Simulation summary

[DFT (r2SCAN)] Y3NiAl3Ge2 (P-62m, No. 189): lattice constant a = 6.938 Å, lattice constant c = 4.161 Å, density = 5.281 g/cm³, mean distance to the nearest neighbour = 2.704 Å [observed: a = 6.948, c = 4.157 Å (ordered Fe2P-type variant)]
[DFT (r2SCAN)] B3 aluminium arsenide, -1% biaxial strain in the (111) plane: lattice constant a = 5.650 Å, density = 3.754 g/cm³, mean distance to the nearest neighbour = 2.443 Å, shortest distance from As to its first shell of neighbours = 2.443 Å, longest distance from As to its first shell of neighbours = 2.456 Å, strain normal to the (111) plane = 0.492 % [observed: unstrained AlAs (F-43m): a = 5.66 Å (298 K), density 3.79 g/cm³ (298 K)]
[DFT-PBEsol] Pt2Si3 (P6_3/mmc, No. 194): lattice constant a = 3.903 Å, lattice constant c = 11.97 Å, density = 9.973 g/cm³, mean distance to the nearest neighbour = 2.455 Å [observed: Pt2Si3 (P63/mmc): a = 3.841, c = 11.924 Å (film, X-ray diffraction)]
[DFT (r2SCAN)] FrCsIn2S4 (C2, No. 5) (remark: doubtful: two programs disagree under PBEsol): lattice constant a = 8.116 Å